| Compound | Space group | System | experimental value | Functional | Remark | Result |
|---|---|---|---|---|---|---|
| NbMoN2 | P-3m1, No. 164 | - | - | PET-OMAD-S (machine-learned potential) | - | elastic stiffness constant C44 254.6 GPa |
| rock-salt terbium arsenide | - | uniaxial strain ∥ [110]: -0.5% | - | MACE-MPA-0 (machine-learned potential) | - | E(ε) − E(0) 0.216 meV per atom; axial stress under uniaxial loading (tensile positive) -0.551 GPa |
| PbZnI4 | P3m1, No. 156 | (0001)-plane biaxial strain: +1.2% | - | CHGNet 0.3.0+D3(BJ) (machine-learned potential) | - | E(ε) − E(0) 0.912 meV per atom; average in-plane normal stress (+ tensile, − compressive) 0.357 GPa |
| Ga4AsSb3 | P3m1, No. 156 | - | - | PET-MAD-S 1.6 (machine-learned potential) | - | formation energy from the elements -0.3 eV atom⁻¹ |
| TiNbRu2 | P4/mmm, No. 123 | - | - | MACE-MPA-0 (machine-learned potential) | - | average volume per atom 15 A^3/atom |
| TiV3O8 | C2/m, No. 12 | +1.5% shear deformation between [100] and [010] | - | DFT-LDA | - | magnetic moment 0.2 μB per atom |
| W2Mo2S5Se3 | - | two-dimensional structure | - | HSE06 hybrid DFT | doubtful | conduction band minimum below the vacuum level 3.7 eV |
| MgCdAl4O8 | F-43m, No. 216 | - | - | MACE-MPA-0 (machine-learned potential) | - | B_0 175 GPa |
| Zr3STe5 | P3m1 | - | - | PBE+D3(BJ) | - | formation energy from the elements -1.0 eV atom⁻¹ |
| Cs2TaNbO6 | P4/mmm, No. 123 | - | - | MACE-MPA-0 (machine-learned potential) | - | formation energy from the elements -2.4 eV atom⁻¹ |
| Cs2SnGeCl6 | P4/m | - | - | DFT (PBEsol) | - | average volume per atom 31 A^3/atom |
| ZrHf3Si8 | Amm2, No. 38 | - | - | DFT (PBE) | - | average volume per atom 16 A^3/atom |
| Sn3Ge3N8 | R3, No. 146 | (0001)-plane biaxial strain: +0.8% | - | DFT (PBE) | doubtful | hole effective mass (harmonic mean over directions) 1.636 m_e |
| GaAl2As3 | Cc, No. 9 | - | - | PBE+D3(BJ) | - | hole effective mass (harmonic mean over directions) 0.190 m_e |
| 4H-zinc sulfide | - | - | volume = 19.81 Å³/atom (4-layer polytype, diffraction) | PET-OMat-S+D3(BJ) (machine-learned potential) | - | average volume per atom 19 A^3/atom |
| WCu | R-3m, No. 166 | (0001)-plane biaxial strain: -2.25% | - | DFT (PBE) | - | calculated bandgap 0.0 eV |
| Ge3Si | P-4m2, No. 115 | +3% shear deformation between [100] and [001] | - | DFT (PBEsol) | doubtful: the gap is so narrow that the bands may be crossed or inverted | calculated minimum direct band gap 0.479 eV |
| ZrPb4Ge5 | I-4, No. 82 | - | - | PET-OMat-S (machine-learned potential) | - | elastic stiffness constant C44 6.58 GPa; VRH Poisson's ratio 0.436; longitudinal sound speed in the polycrystalline material 2.669 km s⁻¹; polycrystalline transverse sound velocity 0.900 km s⁻¹; θ_D from the mean sound velocity 95.25 K |
| BaAl2SnO6 | P4/mmm, No. 123 | external pressure of 16 GPa | - | DFT (PBEsol) | - | a 3.701 Å; cell length c 7.207 Å; D_calc 6.829 g/cm^3; mean nearest-neighbour (NN) spacing 1.962 Å; min. Sn–1NN distance 2.434 Å; longest Sn bond length in the first coordination shell 2.617 Å |
| InAlGa2O6 | R3 | - | - | AM05 | - | average volume per atom 10 A^3/atom |
| AlGaN2 | P3m1 | -1% biaxial strain in the (11-20) plane | - | GW (G0W0@PBE) | - | calculated minimum direct band gap 4.410 eV |
| Ba3ZrTi2O9 | Pmm2, No. 25 | uniaxial strain ∥ [001]: +2% | - | rigid-ion Morse (force field) | doubtful | average volume per atom 14 A^3/atom |
| Fe3Sn | Fm-3m | - | - | MACE-MPA-0 (machine-learned potential) | - | polycrystalline shear modulus in the Voigt-Reuss-Hill approximation 50.45 GPa; Hill Young's modulus E_H 137.0 GPa; elastic stiffness constant C11 191.0 GPa; elastic stiffness constant C12 146.0 GPa; elastic stiffness constant C44 85.91 GPa; VRH Poisson's ratio 0.358 |
| HfOs2 | P6_3/mmc, No. 194 | uniaxial strain ∥ [11-20]: +0.75% | - | DFT (PBE) | - | average volume per atom 17 A^3/atom |